Simulation summary

formula  space group  system  functional  remark  result  observed
ordered Sn0.5Ge0.25Si0.25  C2/m, monoclinic  +1.5% biaxial strain in the (100) plane  r²SCAN  -  calculated band-gap energy 0.00 eV  -
ordered HfGe0.5Si0.5O4  Cmm2, orthorhombic  -  GGA-PBEsol  -  electron band mass 0.63 m_e  -
NbO2  C2/m  +1.5% biaxial strain in the (001) plane  PET-OMAD-S (machine-learned potential)  -  ΔE vs. the undeformed cell 14.29 meV/atom; mean biaxial stress (tension positive) 5.949 GPa  -
L10 AuCu  P4/mmm, tetragonal  +1% biaxial strain in the (001) plane  PET-OMat-S (machine-learned potential)  doubtful: it relaxed to a cell whose proportions differ from the given one's by over 8%; without LO-TO splitting  top zone-centre optical mode 186 cm⁻¹  -
CdScInO4  R3m, rhombohedral  -1.5% uniaxial strain along [0001]  SevenNet-0 (machine-learned potential)  -  ΔE vs. the undeformed cell 1.512 meV/atom; longitudinal stress in uniaxial tension (+) or compression (−) -2.263 GPa  -
TaWSe2Te2  P3m1  -0.75% biaxial strain in the (0001) plane  PBE+D3(BJ)  -  volume per atom 22.3 Å3/atom  -
PbCdS2O6  Pm, monoclinic  -0.75% biaxial strain in the (001) plane  GGA-PBEsol  -  volume per atom 13.3 Å3/atom  -
Fe2CoPd  P4/mmm  -  PET-OMat-S (machine-learned potential)  -  bulk modulus B0 147 GPa  -
ordered Hf0.5Zr0.5S2  Cmmm, orthorhombic  -  HSE06@PBE  -  calculated band-gap energy 1.23 eV  -
Au5Cu3Sn8  P2/m, monoclinic  -  GGA-PBE  -  D(E) averaged from about 0.4 eV below to about 0.4 eV above EF 0.348 states/eV per atom  -
ordered Ta0.5Nb0.5C  R-3m, rhombohedral  -  GGA-PBE  -  a-axis lattice constant 3.168 Å; lattice parameter c 15.53 Å; ρ 10.99 g/cm^3; ⟨dNN⟩ 2.236 Å  -
InB5N6  P-6m2, hexagonal  -  PBE+D3(BJ)  -  volume per atom 11.3 Å3/atom  -
Sr3CrN3  P63/m, hexagonal  -  PBE+rVV10L  -  calculated band-gap energy 0.00 eV  -
VGe3  Pm-3n  +1.6% uniaxial strain along [111]  SCAN  doubtful  ΔE vs. the undeformed cell 0.057 meV/atom; longitudinal stress in uniaxial tension (+) or compression (−) 0.329 GPa  -
Ta2Ga  P63/mmc  -  MACE-MPA-0 (machine-learned potential)  -  bulk modulus B0 203 GPa  -
Ni6PbO8  I4/m, tetragonal  -  r²SCAN  -  magnetic moment 0.00 Bohr magnetons per atom  -
ordered Sc0.5In0.5N  P4/mmm, tetragonal  -  r²SCAN  -  electron band mass 0.13 m_e  -
Y3Pt2Ga9  Immm  +1% biaxial strain in the (100) plane  GGA-PBE  -  volume per atom 19.0 Å3/atom  -
TiMoSe3Te  P3m1, trigonal  on the lattice of WMoSe3Te  r²SCAN+rVV10  -  D(E) averaged from about 0.2 eV below to about 0.2 eV above EF 0.343 states/eV per atom  -
PbGeSSe  R3m  -  PET-OMAD-S (machine-learned potential)  -  E_f -0.38 eV atom⁻¹  -
PtRuNi2Si4  Pm, monoclinic  -  GGA-PBEsol  -  calculated band-gap energy 0.00 eV  -
CuS2 (copper disulfide)  Pnnm, orthorhombic  +1% uniaxial strain along [100]  GGA-PBE  -  calculated band-gap energy 0.00 eV  unstrained CuS2 (pyrite, Pa-3): band gap = 0 eV (a metal, no gap)
Rb2KCrF6  Fm-3m  -  MACE-MPA-0+D3(BJ) (machine-learned potential)  -  volume per atom 18.0 Å3/atom  volume = 17.14 Å³/atom (diffraction)
ordered GaTe0.25Se0.5S0.25  P3m1, trigonal  -  PBE+D3(BJ)  without LO-TO splitting  top zone-centre optical mode 309 cm⁻¹  -